G0W0 from r2SCAN run on RuBeSi [#43], start: r²SCAN finished: least direct gap by G0W0 from r2SCAN = 1.58 eV, excess of the least direct gap over the band gap by G0W0 from r2SCAN = 0.39 eV
G0W0 from r2SCAN run on K4BeSb2 [R-3m], start: r²SCAN finished: least direct gap by G0W0 from r2SCAN = 2.30 eV, excess of the least direct gap over the band gap by G0W0 from r2SCAN = 0.00 eV
G0W0 from r2SCAN run on Li2Nb2Rh2TlIn [#115], start: r²SCAN finished: least direct gap by G0W0 from r2SCAN = 1.23 eV, excess of the least direct gap over the band gap by G0W0 from r2SCAN = 0.33 eV
G0W0 from r2SCAN run on Tl2GeCl6 [Fm-3m], start: r²SCAN finished: least direct gap by G0W0 from r2SCAN = 4.16 eV, excess of the least direct gap over the band gap by G0W0 from r2SCAN = 0.18 eV
G0W0 from r2SCAN run on ordered Hg0.5Cd0.5I2 [#82], start: r²SCAN finished: least direct gap by G0W0 from r2SCAN = 3.45 eV, excess of the least direct gap over the band gap by G0W0 from r2SCAN = 0.00 eV
G0W0 from r2SCAN run on Be2B2O5 [P21], start: r²SCAN finished: least direct gap by G0W0 from r2SCAN = 12.01 eV, excess of the least direct gap over the band gap by G0W0 from r2SCAN = 0.42 eV
G0W0 from r2SCAN run on LiHoSe2 [#166], start: r²SCAN (remark: 4f levels left out) finished: least direct gap by G0W0 from r2SCAN = 4.28 eV, excess of the least direct gap over the band gap by G0W0 from r2SCAN = 1.25 eV
G0W0 from r2SCAN run on BeCN2 [Cmc21], start: r²SCAN finished: least direct gap by G0W0 from r2SCAN = 3.99 eV, excess of the least direct gap over the band gap by G0W0 from r2SCAN = 1.49 eV
G0W0 from r2SCAN run on chalcopyrite GaAlAs2 [I-42d], start: r²SCAN finished: least direct gap by G0W0 from r2SCAN = 2.32 eV, excess of the least direct gap over the band gap by G0W0 from r2SCAN = 0.04 eV
G0W0 from r2SCAN run on CaAu2O4 [#88], start: r²SCAN finished: least direct gap by G0W0 from r2SCAN = 3.51 eV, excess of the least direct gap over the band gap by G0W0 from r2SCAN = 0.03 eV
G0W0 from r2SCAN run on BeSiN2 [#115], start: r²SCAN finished: least direct gap by G0W0 from r2SCAN = 5.76 eV, excess of the least direct gap over the band gap by G0W0 from r2SCAN = 0.17 eV
G0W0 from r2SCAN run on OsBeGe [#43], start: r²SCAN finished: least direct gap by G0W0 from r2SCAN = 1.26 eV, excess of the least direct gap over the band gap by G0W0 from r2SCAN = 0.00 eV
G0W0 from r2SCAN run on InS [#160], start: r²SCAN finished: least direct gap by G0W0 from r2SCAN = 1.82 eV, excess of the least direct gap over the band gap by G0W0 from r2SCAN = 0.00 eV [experiment: InS (β, orthorhombic): smallest direct gap 2.58 eV]
G0W0 from r2SCAN run on Zr3Ni3Sb4 [#220], start: r²SCAN finished: least direct gap by G0W0 from r2SCAN = 0.98 eV, excess of the least direct gap over the band gap by G0W0 from r2SCAN = 0.18 eV
G0W0 from r2SCAN run on altaite (PbTe), start: r²SCAN finished: least direct gap by G0W0 from r2SCAN = 1.28 eV, excess of the least direct gap over the band gap by G0W0 from r2SCAN = 0.00 eV [experiment: smallest direct gap 0.32 eV (rocksalt, 300 K, direct)]
G0W0 from r2SCAN run on alpha-ZrNI [#59], start: r²SCAN finished: least direct gap by G0W0 from r2SCAN = 2.77 eV, excess of the least direct gap over the band gap by G0W0 from r2SCAN = 0.00 eV
G0W0 from r2SCAN run on moissanite-6H (SiC) finished: least direct gap by G0W0 from r2SCAN = 4.46 eV [experiment: SiC (cubic, F-43m): smallest direct gap 6.0 eV (300 K)]
G0W0 from r2SCAN run on TlInGaI3 [#11], start: r²SCAN finished: least direct gap by G0W0 from r2SCAN = 2.74 eV, excess of the least direct gap over the band gap by G0W0 from r2SCAN = 0.12 eV
G0W0 from r2SCAN run on Sr3AgHBrF3 [#44], start: r²SCAN finished: least direct gap by G0W0 from r2SCAN = 3.12 eV, excess of the least direct gap over the band gap by G0W0 from r2SCAN = 0.62 eV
G0W0 from r2SCAN run on AlN [#167] finished: least direct gap by G0W0 from r2SCAN = 3.90 eV, excess of the least direct gap over the band gap by G0W0 from r2SCAN = 0.08 eV [experiment: AlN (F-43m): smallest direct gap 5.93 eV (film, spectroscopic ellipsometry)]
G0W0 from r2SCAN run on SiP [#12] finished: least direct gap by G0W0 from r2SCAN = 1.79 eV, excess of the least direct gap over the band gap by G0W0 from r2SCAN = 0.75 eV [experiment: SiP (Cmc21): band gap 1.71 eV]
G0W0 from r2SCAN run on HgBe3Te4 [#5], start: r²SCAN finished: least direct gap by G0W0 from r2SCAN = 2.89 eV, excess of the least direct gap over the band gap by G0W0 from r2SCAN = 0.06 eV
G0W0 from r2SCAN run on AlC2P [I-42d], start: r²SCAN finished: least direct gap by G0W0 from r2SCAN = 2.43 eV, excess of the least direct gap over the band gap by G0W0 from r2SCAN = 0.00 eV
G0W0 from r2SCAN run on Zr2Se5S [Pm], start: r²SCAN finished: least direct gap by G0W0 from r2SCAN = 1.53 eV, excess of the least direct gap over the band gap by G0W0 from r2SCAN = 0.04 eV
G0W0 from r2SCAN run on GaGeAsSe [P63mc], start: r²SCAN finished: least direct gap by G0W0 from r2SCAN = 1.69 eV, excess of the least direct gap over the band gap by G0W0 from r2SCAN = 0.31 eV
G0W0 from r2SCAN run on CsMg5ZnAl5Te14 [#1], start: r²SCAN finished: least direct gap by G0W0 from r2SCAN = 3.59 eV, excess of the least direct gap over the band gap by G0W0 from r2SCAN = 0.00 eV
G0W0 from r2SCAN run on HfWO5 [#2], start: r²SCAN finished: least direct gap by G0W0 from r2SCAN = 4.92 eV, excess of the least direct gap over the band gap by G0W0 from r2SCAN = 0.16 eV
G0W0 from r2SCAN run on GaN [#186] finished: least direct gap by G0W0 from r2SCAN = 2.42 eV, excess of the least direct gap over the band gap by G0W0 from r2SCAN = 0.21 eV [experiment: GaN (hexagonal, P63mc): band gap 3.4 eV]
G0W0 from r2SCAN run on rhombohedral NdAlO3 (remark: 4f levels left out) finished: least direct gap by G0W0 from r2SCAN = 6.76 eV, excess of the least direct gap over the band gap by G0W0 from r2SCAN = 0.10 eV
G0W0 from r2SCAN run on KAuS [#63] finished: least direct gap by G0W0 from r2SCAN = 3.92 eV, excess of the least direct gap over the band gap by G0W0 from r2SCAN = 0.21 eV
G0W0 from r2SCAN run on Cs2Hg2ZnSnSb4 [#21], start: r²SCAN finished: least direct gap by G0W0 from r2SCAN = 0.83 eV, excess of the least direct gap over the band gap by G0W0 from r2SCAN = 0.00 eV
G0W0 from r2SCAN run on Ti2PoO6 [#60], start: r²SCAN finished: least direct gap by G0W0 from r2SCAN = 4.19 eV, excess of the least direct gap over the band gap by G0W0 from r2SCAN = 0.15 eV